Simulation summary

With HISS, we obtain for tetragonal Ge2 Ir2 Np1 (I4/mmm, No. 139) a density of states within about 0.2 eV of the Fermi energy of 0.258 states/eV per atom, a spin polarisation in the vicinity of the Fermi level of 7.85 % and a largest atomic spin magnetic moment of 3.842 μB.
Calculations on hexagonal S2 Se1 Zn3 (P6₃mc, No. 186) with GGA-PBEsol (remark: without LO-TO splitting) yield a maximum zone-center phonon frequency (no LO-TO splitting) of 336 1/cm.
Calculations on monoclinic S1 Sn1 (P2₁/m, No. 11) (biaxial ε_∥ = +1.5%, (010) plane) with r2SCAN meta-GGA yield a cell volume per atom of 25.7 A^3/atom. Experimentally, unstrained S1 Sn1 (Pnma) has a volume of 24.19 Å³/atom (diffraction).
With r2SCAN meta-GGA, we obtain for hexagonal Lu3 O1 (P6₃/mcm, No. 193) (biaxial ε_∥ = +1.6%, (101̄0) plane) a computed energy band gap of 0.00 eV.
With PET-OMAD-S (machine-learned potential), we obtain for orthorhombic Ag2 Ge1 S1 Se2 (Cmc2₁, No. 36) (biaxial ε_∥ = -2.4%, (001) plane) a cell volume per atom of 22.9 A^3/atom.
With r2SCAN meta-GGA, we obtain for cubic In2 Ir1 (Fm3̄m, No. 225) (lattice fixed to that of IrPb₂) a density of states within about 0.2 eV of the Fermi energy of 0.521 states/eV per atom, an average Fermi velocity of 7.846 10⁵ m/s, a modulus of rigidity (Hill average) of 29.31 GPa, a polycrystalline Young's modulus (Hill) of 74.02 GPa, a second-order elastic constant C11 of 88.90 GPa and a second-order elastic constant C12 of 33.61 GPa.
Calculations on rhombohedral Bi1 F6 V1 (R3̄, No. 148) with PBEsol+DMFT yield a largest local d moment surviving at long times in the paramagnet of 1.966 μB and a largest equal-time local magnetic moment of any d shell of 2.079 μB.
Calculations on argyrodite Li₆PO₅Cl with rSCAN yield a photon energy at which the absorption coefficient reaches 10 μm⁻¹ of 7.404 eV, an optical reflectance for 589 nm light of 5.939 %, a refractive index at 589 nm of 1.645, an imaginary part of the refractive index at 589 nm of 0.000, a refractive index at 193 nm of 1.964 and an imaginary part of the refractive index at 193 nm of 0.053.
Calculations on triclinic C₂H₆N₁₀S₂ (P1̄, No. 2) (at 3 GPa) with HSE06+D3(BJ) (remark: without LO-TO splitting) yield a maximum zone-center phonon frequency (no LO-TO splitting) of 3194 1/cm.
Calculations on tetragonal Au3 Cu4 Rh1 (I4/mmm, No. 139) with MACE-MPA-0 (machine-learned potential) yield a formation energy from the elements of -0.01 eV atom⁻¹.
Calculations on tetragonal Cl1 Cs2 F5 Mn1 Na1 (I4mm, No. 107) with GGA-PBEsol yield a formation energy from the elements of -2.48 eV atom⁻¹.
Calculations on WPt6Sn (P4/mmm) with SCAN+rVV10 yield a density of states within about 0.2 eV of the Fermi energy of 0.765 states/eV per atom.
With r2SCAN meta-GGA, we obtain for Nb3Si4C7 (R3m) a formation energy from the elements of -0.08 eV atom⁻¹.
With rev-vdW-DF2, we obtain for trigonal S8 Ti1 V1 Zr2 (P3̄m1, No. 164) (at 1 GPa) a largest atomic spin magnetic moment of 1.098 μB.
With GGA-PBEsol, we obtain for Sc4BiS3 (I4/mmm) a density of states within about 0.2 eV of the Fermi energy of 0.469 states/eV per atom.
Calculations on NbIrCo2 (Amm2) (-2% uniaxial strain along [010]) with optB88-vdW yield a density of states within about 0.2 eV of the Fermi energy of 0.819 states/eV per atom.
Calculations on tetragonal Br6 Cs2 Mg1 Pd1 (I4/mmm, No. 139) with DD-r²SCANH yield a photon energy at which the absorption coefficient reaches 10 μm⁻¹ of 2.788 eV, an optical reflectance for 589 nm light of 12.03 %, a refractive index at 589 nm of 2.062, an imaginary part of the refractive index at 589 nm of 0.000, a refractive index at 193 nm of 1.764 and an imaginary part of the refractive index at 193 nm of 0.273.
With HSE06 hybrid DFT, we obtain for Y2SnC (P63/mmc) (-3.6% uniaxial strain along [11-20]) a cell volume per atom of 21.9 A^3/atom.
Calculations on trigonal S1 Se1 W1 (P3m1, No. 156) (P3m1-ordered, unlike-pair fraction 20%) with HSE06+D3 yield a cell volume per atom of 19.1 A^3/atom.
Calculations on monoclinic Cl2 O2 Sr2 Zn1 (C2/m, No. 12) with GGA-PBEsol yield a formation energy from the elements of -2.33 eV atom⁻¹.
With r2SCAN meta-GGA, we obtain for orthorhombic Mo1 Pt2 (Immm, No. 71) a cell volume per atom of 15.1 A^3/atom. In the lab, Mo1 Pt2 (Immm) shows a volume of 15.06 Å³/atom (diffraction).
Calculations on Lu2AsTe (P-3m1) with HSE06 hybrid DFT yield a computed energy band gap of 0.00 eV.
Calculations on rhombohedral Cu2 Ga1 Pd4 Y1 (R3̄m, No. 166) with GGA-PBEsol yield a cell volume per atom of 15.1 A^3/atom.
With HSE06 hybrid DFT, we obtain for trigonal As1 Ga4 N1 P2 (P3m1, No. 156) (remark: doubtful: it includes the strain energy of another functional's geometry) a formation energy from the elements of -0.28 eV atom⁻¹.
With HSE06 hybrid DFT, we obtain for SrAuO2 (C2/m) a shortest Sr–X distance (X in the first shell) of 2.578 angstrom and a largest Sr–ligand distance in the first coordination shell of 2.610 angstrom.
Calculations on triclinic Ag5 In2 (P1̄, No. 2) with PET-OMat-S (machine-learned potential) yield a formation energy from the elements of -0.04 eV atom⁻¹.
Calculations on tetragonal In2 La2 O1 Y2 (I4/mmm, No. 139) with r2SCAN meta-GGA yield a cell volume per atom of 27.5 A^3/atom.
Calculations on orthorhombic Mo1 Nb2 Te16 V4 W1 (Amm2, No. 38) with r²SCAN+rVV10 yield a formation energy from the elements of -0.38 eV atom⁻¹.
Calculations on monoclinic Ca1 Fe1 O1 Te1 (P2₁/m, No. 11) (biaxial ε_∥ = -2%, (001) plane) with GGA-PBEsol yield a cell volume per atom of 18.7 A^3/atom.
Calculations on monoclinic C₄HN₅ (P2₁/c, No. 14) with r²SCAN+rVV10 yield an average electron effective mass of 2.42 m₀.
With HISS, we obtain for orthorhombic Mo5 Ti3 (Imm2, No. 44) a density of states within about 0.2 eV of the Fermi energy of 0.760 states/eV per atom.
Calculations on orthorhombic Al8 Ir1 Ni2 Pt1 Ru4 (Fmm2, No. 42) with r2SCAN meta-GGA yield a cell volume per atom of 13.0 A^3/atom.